compound	space group	system	method	remark	result	measured
alpha-germanium selenide	-	two-dimensional structure, number of layers: 1	SCAN	-	electron affinity 3.39 eV	GeSe (Pnma): electron affinity 4.27 eV (ionisation energy less the band gap)
In3AlP4	P-4m2	-	DFT (PBEsol)	-	lattice constant a 4.083 Å; lattice constant c 11.53 Å	-
Li1 N1 O2	#44	-	r²SCAN0	-	theoretical band gap 5.03 eV	-
TiCr2Mo3N6	P-31m	-	DFT (PBE)	-	density of states within about 0.4 eV of the Fermi level 0.503 states/eV per atom; spin polarisation near the Fermi level 19.57 %; largest spin moment on one atom 1.047 μB	-
Nb1 Se2 Te2 W1	#187	-	rev-vdW-DF2	doubtful	density of states within about 0.4 eV of the Fermi level 0.513 states/eV per atom	-
ordered Sb2Te1.5Se1.5(010) slab	#8	slab thickness = 6.2 Å	DFT (PBE)	doubtful: it includes the strain energy of another functional's geometry	surface energy 0.28 J/m²	-
selenium disulfide	#5	neutral interstitial selenium (Se_i), Se-rich case, periodic cell with 24 atoms	r²SCAN+D3(BJ)	doubtful: it includes the strain energy of another functional's geometry	defect formation energy 1.11 eV	-
C1 Mo1 W1	#156	-	DFT (PBEsol)	-	bulk modulus 312 GPa	-
PbAlGaO4	Cc	-	DFT (PBEsol)	-	mean electron mass 1.03 electron masses	-
ordered Sn0.75Ge0.25SSe	-	two-dimensional structure	RPBE+D3	doubtful	ionization potential 5.89 eV	-
Re1 S4 Sn1	#187	neutral tin vacancy (V_Sn), 24-atom host supercell	PBE+rVV10L	-	density of states within about 0.4 eV of the Fermi level 0.551 states/eV per atom	-
ZrTaC2	R-3m	-	DFT (PBE)	-	density of states within about 0.4 eV of the Fermi level 0.278 states/eV per atom	-
CoNiAl2	Pmm2	-	DFT (PBE)	-	volume 12.4 Å³ per atom	-
MgCd3S2Te2	R3m	(11-20) surface, 6.5 Å film	DFT (PBEsol)	-	mean distance to the nearest neighbour 2.563 Å; distance between the film's outermost nuclei 5.094 Å; shortest distance between two atoms 2.374 Å	-
scandium nitride	-	(001) thin film, approx. thickness 11 Å, In instead of the outermost Sc	revPBE	-	theoretical band gap 0.24 eV	-
Hg2 S2 Se1 Zn1	#156	-	DFT (PBE)	-	volume 25.8 Å³ per atom	-
ordered In0.2Ga0.4Al0.4As	#8	-	LAK	-	hole mass (harmonic mean over directions) 0.206 m_e	-
Co1 Ni1 Si6 Ti1(100) slab	#107	slab thickness = 3.6 Å	DFT-LDA	-	theoretical band gap 0.00 eV	-
ordered Sn0.5Ge0.5	#11	neutral interstitial tin (Sn_i), Sn-rich case, periodic cell with 24 atoms	r2SCAN meta-GGA	doubtful: it includes the strain energy of another functional's geometry	defect formation energy 2.81 eV	-
La1 O1 S1	#64	-	r2SCAN meta-GGA	-	energy of formation -2.95 eV per atom	-
FeB-type titanium monosilicide(100) slab	-	slab thickness = 12.9 Å	CHGNet 0.3.0 (machine-learned potential)	-	surface energy 1.56 J/m²	-
Ag1 Li1	#156	-	r²SCAN+D4	-	density of states within about 0.4 eV of the Fermi level 0.313 states/eV per atom	-
1T-TiSe2	P-3m1	sheet, 1 layer	DFT (PBEsol)	-	work function 5.37 eV	-
C1 Mo2 N3 Ta1 W1	#156	-	r2SCAN meta-GGA	-	density of states within about 0.4 eV of the Fermi level 0.300 states/eV per atom; energy of mixing from TaMo3CN3 and TaW3CN3 in the P3m1 structure -14.04 meV/atom	-
L11 NiCu(10-10) slab	-	slab thickness = 5.0 Å	DFT (PBEsol)	-	mean distance to the nearest neighbour 2.402 Å; distance between the film's outermost nuclei 4.192 Å; shortest distance between two atoms 2.350 Å	-
ordered W0.5Mo0.5S1.75Te0.25	#156	arsenic-on-sulfur substitution (As_S) (site 5 of 7), 1 out of 21	DFT (PBEsol)	doubtful: it includes the strain energy of another functional's geometry	substitution energy 2.14 eV	-
SnPtS2Se2	-	Bi substituting for Se in a sheet, 25% Bi	DFT (PBEsol)	-	height between the outermost atoms 3.365 Å; mean distance from the doped site to its 3 nearest neighbours 2.849 Å; change in area per atom 1.210 %	-
ordered GaSe0.5S0.5	#160	two-dimensional structure, 2-layer-thick film	HSE06@PBE	-	theoretical smallest direct gap 2.497 eV	-
body-centered cubic niobium(110) slab	-	slab thickness = 13.8 Å	SCAN	-	work function 4.61 eV	work function 4.63 eV ((110) face)
FeTi2S4	C2/m	(001) surface, 10.1 Å film	DFT (PBEsol)	doubtful	mean distance to the nearest neighbour 2.265 Å; distance between the film's outermost nuclei 9.526 Å; shortest distance between two atoms 2.212 Å	-
Mo1 Se2 Te4 W2	-	two-dimensional structure	HSE06@PBE	-	ionization potential 4.94 eV	-
Ge1 N4 Si1 Sn1	#11	-	DFT-LDA	-	lattice constant a 8.082 Å; lattice constant b 3.098 Å; lattice constant c 8.195 Å	-